DFT results

DFT (r2SCAN) predicts that LaTaO4 (Pmn21) has a volume of 24 Å³ per atom. When LaTaO4 (Cmc21) is measured, the volume is 13.70 Å³/atom (diffraction).